Computed values

The (100) surface of NbIrSi in Pnma (6.4 Å film) was studied in PBEsol, where its work function Φ equals 4.88 eV.
a (100)-oriented PdNi surface in #59 (8.1 Å film) was studied in PBE, where its work function Φ equals 4.63 eV.
a (010)-oriented HfZrSi₂ surface in #26 (5.2 Å film) was studied in PBE, where its work function Φ equals 4.10 eV.
Within PBEsol, a (101̄1)-oriented ε-TaN surface in #189 (9.7 Å film) is found to have a work function Φ of 4.11 eV. In experiments on TaN (phase not stated), the work function is 4.3 eV (film, approximate, gate metal).
The (100) surface of VO₂(R) (6.8 Å film) was studied in LDA, where its work function Φ equals 5.82 eV. When VO2 (P21/c) is measured, the work function is 4.81 eV.
a (101)-oriented Zr₂Ir surface in #140 (4.3 Å film) was studied in LDA, where its work function Φ equals 3.86 eV.
a (100)-oriented BaFe₂PAs surface in #107 (5.7 Å film) was studied in revPBE (remark: doubtful), where its work function Φ equals 3.53 eV.
Within vdW-DF2, a (001)-oriented B1 CdS surface (8.1 Å film) is found to have a work function Φ of 5.35 eV. Measurements on CdS (P63mc) find a work function of 4.7 eV.
The (110) surface of FeMn in Pm-3m (5.9 Å film) was studied in r2SCAN, where its work function Φ equals 4.48 eV.
a (100)-oriented SrCa₂MgPb₂ surface in #31 (10.2 Å film) was studied in PBE, where its work function Φ equals 3.29 eV.
Within LDA, a 2D sheet of MnPS₃ in #12 (1 layer) (remark: not the ground state) is found to have a work function Φ of 5.43 eV. In experiments on MnPS3 (layered MPS3 structure, C2/m), the work function is 5.45 eV (few layers, 13 layers, (001) face, ARPES secondary electron cutoff).
a (001)-oriented Ta₂NbC₃ surface in #139 (20.2 Å film) was studied in PBE, where its work function Φ equals 3.77 eV.